DFT results

Formula	Space group	Case	Theory	Remark	Result	experiment
Al1 In2 N5 Sc2	C2/m	-	HISS	-	calculated minimum vertical band gap 3.378 eV	-
Si7 Sn5	Cm	under an applied pressure of 3 GPa	PBEsol	without LO-TO splitting	highest Γ-point phonon frequency 495 1/cm	-
HgBe3S2Se2	Pmm2	-	PBE0	-	calculated minimum vertical band gap 3.200 eV	-
Hf1 Se3 Te3 Zr2	P3m1	under an applied pressure of 3 GPa	rVV10	-	atomic volume 26.5 Å^3/atom	-
Be1 Te1	F-43m	shear strain of +2.25% between the [110] and [001] directions	PBEsol	without LO-TO splitting	highest Γ-point phonon frequency 479 1/cm	Be1 Te1 (F-43m): highest zone-centre phonon = 461 cm⁻¹ (film, Raman scattering)
Ca1 Ge2 O7 Zr1	C2	-	PBEsol	-	total (electronic + ionic) dielectric constant 16.6	-
Ga1 P1	P4_2/mnm	-	HSE06	-	calculated energy band gap 1.85 eV	Ga1 P1 (phase not stated): band gap = 2.26 eV (indirect, approximate)
Bi1 Cd2 O6 Y1	R3	-	SevenNet-0 (machine-learned potential)	-	bulk elastic modulus 124 GPa	-
C15 LaCo2	Fd-3m	-	rVV10	-	enthalpy of formation -0.05 eV per atom	-
Bi1 Mo1 Sb1	I4/mmm	under an applied pressure of 2 GPa	HSE06+D3(BJ)	-	calculated energy band gap 0.00 eV	-
CsAlSbH	R3m	-	HSE06	-	calculated minimum vertical band gap 2.370 eV	-
Mn1 Na2 Sn1 Te4	P-4	-	PBEsol	-	enthalpy of formation -0.36 eV per atom	-
Cd1 Hf1 O3	R3c	-	r2SCAN	-	enthalpy of formation -2.76 eV per atom	-
Ag1 Au1 In2 O4	P-6m2	under an applied pressure of 4 GPa	PET-OMat-S (machine-learned potential)	-	minimum optical phonon frequency ω_min at the Γ point (imaginary modes negative) 21.34 1/cm	-
CsCl-type RuAl	-	uniaxial strain ε = -3.6% along [001]	LDA	-	density of states within about 0.2 eV of the Fermi energy 0.747 states/eV per atom; mean Fermi speed 5.849 10⁵ m/s	-
InGaAl2N4	C2/m	at 8 GPa	PBEsol	without LO-TO splitting	highest Γ-point phonon frequency 709 1/cm	-